DFT results

SnGe$_5$ (space group Imm2, no. 44), +3% (010) biaxial strain by DFT (LDA) → computed band-gap energy 0.00 eV
HfTi2B6 (space group P6/mmm), on the lattice of HfZr2B6 by HSE12 → computed band-gap energy 0.00 eV
La$_3$Tl$_3$Se$_2$STe$_3$ (space group Cm, no. 8) by sX-LDA → computed band-gap energy 1.31 eV
Sn3SiGe4 (space group Pmm2), at 6 GPa by DFT-HSE06 (remark: doubtful) → computed band-gap energy 0.30 eV
1T-SnS$_2$, +2.4% axial strain along [11$\bar{2}$0] at fixed cross-section by HSE06+D3(BJ) → computed band-gap energy 2.03 eV; vs experiment: SnS2 (P-3m1): band gap 2.1 eV (n-type)
BaMg2N2 (space group P-3m1) by DFT-PBEsol → computed band-gap energy 1.00 eV
TaWRu$_4$ (space group Cmmm, no. 65) by DFT-HSE06 → computed band-gap energy 0.00 eV
KNbO3 (space group P4mm), -4.5% uniaxial strain along [001] by LMBJ → computed band-gap energy 2.45 eV
MgAg$_2$SnS$_4$ (space group I$\bar{4}$2m, no. 121) by r2SCAN+D3(BJ) → computed band-gap energy 0.99 eV
PdRh$_3$ (space group P$\bar{6}$m2, no. 187) by HSE03 → computed band-gap energy 0.00 eV
Cs$_2$SrCaCl$_6$ (space group Fm$\bar{3}$m, no. 225) by TASK → computed band-gap energy 7.79 eV
Sc$_3$Zr (space group P$\bar{6}$m2, no. 187) by DFT-HSE06 → computed band-gap energy 0.00 eV
B3 MgTe by Hartree-Fock+SOC → computed band-gap energy 8.33 eV; vs experiment: band gap 3.5 eV (quoted in the Experimental column of Table 1)
Al3BP3As (space group Pmm2), +0.75% biaxial strain in the (001) plane by DD-RSH-CAM → computed band-gap energy 1.59 eV
AlBN2 (space group Pm), at 5 GPa by DFT (LDA) → computed band-gap energy 1.53 eV
rock-salt TiC, ε_[110] = +1.5%, uniaxial by DFT-PBEsol → computed band-gap energy 0.00 eV
ScRu$_3$B$_2$ (space group P6/mmm, no. 191), with the lattice vectors of LuRu$_3$B$_2$ by r2SCAN+SOC → computed band-gap energy 0.00 eV
BaRh3Sn2 (space group P6/mmm) by DFT-PBEsol → computed band-gap energy 0.00 eV
Li2Zn3Al (space group R-3m) by DFT-PBEsol → computed band-gap energy 0.00 eV
Rh$_3$Zn$_5$ (space group Cmmm, no. 65) by DFT-HSE06 → computed band-gap energy 0.00 eV
Ta$_3$GaC$_2$ (space group P6$_3$/mmc, no. 194) by DFT-HSE06 → computed band-gap energy 0.00 eV
Ta$_5$W$_4$ (space group P$\bar{3}$m1, no. 164) by HISS → computed band-gap energy 0.00 eV
eta-AuSn$_4$ (space group Ccce, no. 68), +0.8% (001) biaxial strain by DFT-r2SCAN → computed band-gap energy 0.00 eV
ScIn3AlN5 (space group R3m), +3% uniaxial strain along [1-100], other dimensions held by BLYP → computed band-gap energy 0.61 eV
MnCoPtNi (space group Pmmm, no. 47), +1.5% (001) biaxial strain by DFT-PBEsol → computed band-gap energy 0.00 eV
TiPt2Se6 (space group P-3m1), at 2 GPa by rVV10 → computed band-gap energy 0.00 eV
Sc$_2$InAlN$_4$ (space group P3m1, no. 156), with the lattice vectors of Sc$_2$GaAlN$_4$ by DFT-HSE06 → computed band-gap energy 3.18 eV
rhombohedral WS$_2$ by HLE16 → computed band-gap energy 1.34 eV; vs experiment: optical gap 2.07 eV (3R)
La2Se3 (space group C2/m), on the lattice of Y2Se3 by MGGAC → computed band-gap energy 1.88 eV; vs experiment: unstrained La2Se3 (I-43d): band gap 2.3 eV
Ge2TeSe4S2 (space group C2), -2% uniaxial strain along [010] by DFT-HSE06 (remark: doubtful) → computed band-gap energy 0.30 eV
Nb2O5 (space group C2/m), +0.8% uniaxial strain along [100] by DFT-HSE06 → computed band-gap energy 4.00 eV; vs experiment: unstrained Nb2O5 (phase not stated): band gap 3.4 eV (approximate)
rhombohedral Hg₄SSeTe₂ (space group R3m) by DFT-HSE06 → computed band-gap energy 0.00 eV